Calculations on orthorhombic intermetallic Mn3Cu5 (space group Cmmm, no. 65) (j: 1.0, double counting: fixed, bands: r2scan, kelvin: 600) with r²SCAN+DMFT at 600 K with J = 1 eV and a fixed double counting, paramagnetic, with an assumed rate for phonons yield a paramagnet's resistivity at 600 K by DMFT of 107 μΩ cm and a paramagnet's Seebeck coefficient at 600 K by DMFT of 15 μV/K.
With r²SCAN, we obtain for Li7Mg2 (space group P-3m1) a density of 0.87 g/cm³, an energy above competing phases of 4 meV/atom, a cohesive energy of 1.63 eV/atom and a states at Fermi level of 0.49 per eV per atom.
With HSE06, on the structure from r²SCAN, of the electrons alone, at long wavelengths, we obtain for β-digallium triselenide a birefringence in HSE06 of 0.069 and a refractive index in HSE06 of 2.570. When Ga2Se3 (F-43m) is measured, the refractive index is 2.7 (Wemple-DiDomenico fit to the index from reflectance below the gap).
Calculations on monoclinic CuGaTeS (space group Cc, no. 9) (temperature: 300, mass of: Ga, mass: 27.0) with Boltzmann equation in r²SCAN, with Ga's mass set to 27 yield a mean lattice thermal conductivity at 300 K by the Boltzmann equation in r2SCAN, with one element's mass changed of 7.02 W/(m K), a lattice thermal conductivity in its best direction at 300 K by the Boltzmann equation in r2SCAN, with one element's mass changed of 7.99 W/(m K), a lattice thermal conductivity in its worst direction at 300 K by the Boltzmann equation in r2SCAN, with one element's mass changed of 5.96 W/(m K), a ratio of the best direction's lattice thermal conductivity to the worst's at 300 K by the Boltzmann equation in r2SCAN, with one element's mass changed of 1.34, a mean lattice thermal conductivity with one isotope of each element at 300 K by the Boltzmann equation in r2SCAN, with one element's mass changed of 7.11 W/(m K) and a mean width of the phonons, as a share of their frequency, at 300 K by the Boltzmann equation in r2SCAN, with one element's mass changed of 2.01 %.
With r²SCAN, with independent particles, we obtain for tetragonal Pr5As4S (space group I4/m, no. 87) a film's extinction coefficient k at 365 nm of 1.56 and a film's refractive index n at 365 nm of 2.91.
With Boltzmann equation in r²SCAN+rVV10, we obtain for tetragonal zinc tin antimonide (space group I-42d, no. 122) a share of the lattice thermal conductivity that is tunnelling between modes at 300 K by the Boltzmann equation in r2SCAN of 1.00 %, a ratio of the best direction's lattice thermal conductivity to the worst's at 300 K by the Boltzmann equation in r2SCAN of 1.05, a lattice thermal conductivity in its worst direction at 300 K by the Boltzmann equation in r2SCAN of 12.00 W/(m K), a mean width of the phonons, as a share of their frequency, at 300 K by the Boltzmann equation in r2SCAN of 0.80 % and a mean lattice thermal conductivity in r2SCAN with dispersion forces at 300 K of 12.4 W/(m K). In the lab, it shows a thermal conductivity of 4.1 W/(m K) (polycrystal, 85% dense, 295 K, less the electrons' part, laser flash).
With r²SCAN, we obtain for Y2C3 (space group I-43d) a net moment of 0.00 μB/atom.
Calculations on hexagonal intermetallic YPd2Al (space group P6_3/mmc, no. 194) with r²SCAN yield an energy of formation of -0.96 eV/atom.